Computed values

compound; space group; case; theory; volume [Å³ per atom]; experiment
shandite-type In₂Ni₃Se₂; -; -; HSE06; 17; -
GdIr2Si2; I4/mmm; -1% biaxial strain in the (001) plane; PET-OMat-S (machine-learned potential); 17; -
CaPt₂SnTi; I-4m2; -; r2SCAN; 21; -
MgBeSe2; I-42d; -; r2SCAN; 21; -
AsNb; I4₁md; -2.4% isotropic strain within the (100) plane; HISS+SOC; 17; unstrained AsNb (I41md): volume 17.39 Å³/atom (diffraction)
Hf5Ga2C3; R-3m; at 8 GPa; HSE06; 15; -
half-Heusler GePdTi; -; -; PBEsol; 17; GePdTi (P-62m): volume 15.52 Å³/atom (293 K, diffraction)
Co2AgAl; P3m1; -; SevenNet-l3i5 (machine-learned potential); 14; -
Sc3Pd2Ni; P4/mmm; -3% uniaxial strain along [110]; optB88-vdW; 17; -
Co₃Mo; Pmmn; -; SevenNet-0 (machine-learned potential); 12; Co3Mo (P63/mmc): volume 11.69 Å³/atom (diffraction)
NiRuTaZn; Pmmm; -; r2SCAN; 14; -
CaIInO₂; C2/m; -; LDA; 20; -
Ca₂IrPt₃; R-3m; -; PET-OMat-S (machine-learned potential); 19; -
AuCu₄Hf; F-43m; -; WC; 13; -
Br₂Sn; C2/m; +1.5% [100] uniaxial strain; rVV10; 32; -
InMg₂Rh₃; Cmmm; -2.25% [100] uniaxial strain; HSE06; 15; -
Mg₂Se₃Te₂Zn₃; R3m; -; MACE-MPA-0+D3(BJ) (machine-learned potential); 27; -
GaInS₄Sr; P4/nbm; -; r2SCAN+D3(BJ)-ATM+SOC; 24; -
Zn3GeN; Pm-3m; -; HSE06; 14; -
Ga₃NPSb; P3m1; at 6 gigapascals; PBEsol; 18; -
GeOSr₃; Imma; -; PBEsol; 25; GeOSr3 (Pnma): volume 25.73 Å³/atom (diffraction)
O₂SnSr; Pmmn; -; WC; 20; -
FLi₂O₂Sc; P-3m1; -; LAK; 10; -
CdMg₃Te₄; P-43m; at 2 gigapascals; r2SCAN; 33; -